First-principles data

Formula, Space group, Case, Method, Result, lab value
β-dimolybdenum nitride, -, -, PET-MAD-S 1.6 (machine-learned potential), enthalpy of formation -0.33 eV per atom, "formation enthalpy -69.61 kJ/mol (powder, 298 K, combustion calorimetry)"
HfTiN (hafnium titanium nitride), "Pmn21, #31", -, DFT-PBE, a 3.149 Å; b 5.206 Å; cell parameter along the c axis 5.115 Å; density 9.517 g/cm3; avg. NN distance r_NN 2.145 Å, -
cubic strontium zirconium trioxide, -, -, DFT-PBEsol, calculated E_g (direct) 3.540 eV, -
intermetallic MoRh5, "Cm, #8", -, PET-OMat-S (machine-learned potential), mean atomic volume 14.3 A^3/atom, -
SbScSeTe2, R3m, -, DFT (LDA), calculated E_g 0.00 eV, -
intermetallic BaMg2Pb2, "P4/nmm, #129", "+1.5% biaxial strain parallel to (001), zero out-of-plane strain", DFT-PBEsol, energy difference ΔE with respect to the unstrained lattice 2.971 meV atom⁻¹; mean biaxial stress (tension positive) 1.116 GPa, -
Sc3TiN4 (scandium titanium nitride), "Pm-3m, #221", (110)-plane biaxial strain: -1.5%, DFT-PBE, density 4.624 g/cm3; avg. NN distance r_NN 2.188 Å; smallest first-neighbour distance of scandium 2.188 Å; longest Sc bond length in the first coordination shell 2.213 Å; perpendicular strain ε_⊥ along the (110) normal 0.753 %, -
InGa2B2P5, I-4m2, +0.5% biaxial strain in the (001) plane, DFT-PBEsol, energy difference ΔE with respect to the unstrained lattice 0.378 meV atom⁻¹; mean biaxial stress (tension positive) 0.963 GPa, -
rock-salt lanthanum mononitride, -, (001)-plane biaxial strain: +2%, MACE-MPA-0 (machine-learned potential), energy difference ΔE with respect to the unstrained lattice 8.505 meV atom⁻¹; mean biaxial stress (tension positive) 3.477 GPa, -
ordered GeS0.125Se0.875, "Cm, #8", -, GLLB-SC, directionally averaged hole effective mass (harmonic mean) 0.454 m_0, -
intermetallic ScNbSn4, "I422, #97", (110)-plane biaxial strain: +1.5%, MACE-MPA-0 (machine-learned potential), mean atomic volume 24.2 A^3/atom, -
rock-salt columbium carbide, -, -, DFT-PBE, incompressibility 302 GPa, bulk modulus 300 GPa (ultrasonic)
Sr2HfZrO6 (strontium hafnium zirconium oxide), "P4/mmm, #123", under 10 GPa, DFT-PBEsol, mean atomic volume 13.2 A^3/atom, -
ordered CsCl0.5Br0.5, "P4/mmm, #123", -, DFT-r2SCAN, electron effective mass m* 0.34 m_0, -
Al4As2PSb, "Pm, #6", -, DFT-PBE, enthalpy of formation -0.40 eV per atom, -
Ba4HfZr3O12, Im-3m, -, DFT (LDA), a 8.303 Å; density 6.923 g/cm3; avg. NN distance r_NN 2.244 Å; smallest first-neighbour distance of oxygen 2.064 Å; longest O bond length in the first coordination shell 2.088 Å, -